Computed values

Compound  Space group  Case  Theory  Remark  Theoretical bandgap energy [eV]  observed
CdSnAsSb  Cc  (010) surface, 17.9 Å film  HSEsol  -  0.78  -
V3W5 (1 1 0) surface  P4/mmm  8.7 Å film  r2SCAN+SOC  -  0.00  -
MoSSe  Pnnm  -  HSE06+D3  -  1.48  MoSSe (P3m1): optical gap = 1.68 eV (film, 1 layer, photoluminescence)
NaFeGe2O6 pyroxene (1 1 0) surface  -  13.1 Å film  DFT-PBEsol  not the ground state  0.70  -